Computed values

crystal & space group & case & theory & remark & result & measured \\
\hline
PbSnO₂Te & I4mm, tetragonal & - & r²SCAN+rVV10 & - & formation energy from the elements -1.02 eV per atom & - \\
NiPd₅Br₂ & - & 2D sheet & DFT-r2SCAN & - & DOS within ~0.2 eV of EF 1.204 states/eV per atom; spin polarisation in the vicinity of the Fermi level -61.97 %; largest local magnetic moment (spin contribution) 1.348 μ_B & - \\
CdZnSn4O10 & Amm2 & -1% biaxial strain in the (010) plane & DFT (LDA) & - & strain energy per atom 2.082 meV atom⁻¹; mean in-plane stress (negative in compression) -2.540 GPa & - \\
Ga2CS & R3m & +2% uniaxial strain along [0001], other dimensions held & DFT-PBE & doubtful & direction-averaged optical dielectric constant 8.049; long-wavelength refractive index n∞ averaged over polarisation directions 2.837 & - \\
AgAu₂N & P4/mmm, tetragonal & - & PET-OMat-S (machine-learned potential) & - & volume 20.3 Å³/atom & - \\
Ti2GaB & P63/mmc & - & PET-OMAD-S (machine-learned potential) & - & elastic stiffness c44 83.29 GPa & - \\
Pd₂Ni₅ & C2/m, monoclinic & spin-polarized, FM & DFT-PBEsol & - & DOS within ~0.2 eV of EF 1.635 states/eV per atom; spin polarisation in the vicinity of the Fermi level -79.72 %; largest local magnetic moment (spin contribution) 0.716 μ_B & - \\
GaSbSe3 & - & sheet, on the lattice of InSbSe3 & DFT-PBEsol & - & DOS within ~0.2 eV of EF 0.324 states/eV per atom & - \\
MgZn & Pm-3m, cubic & - & DFT-PBEsol & - & DOS within ~0.2 eV of EF 0.317 states/eV per atom; Fermi velocity averaged over the Fermi surface 12.91 10⁵ m/s & - \\
HgZn₃S₄ & P3m1, trigonal & -1.5% equibiaxial strain in (0001) & DFT-PBE & doubtful & εs 11.8 & - \\
zinc-blende ZnS & F-43m, cubic & -2% equibiaxial strain in (111) & DFT-PBE & without LO-TO splitting & top zone-centre optical mode 277 cm^-1 & unstrained ZnS (F-43m): highest zone-centre phonon = 277 cm⁻¹ (Raman scattering at room temperature) \\
KLaTi₂O₆ & Amm2, orthorhombic & - & mBJ & doubtful & hole effective mass (harmonic mean over directions) 1.504 m0 & - \\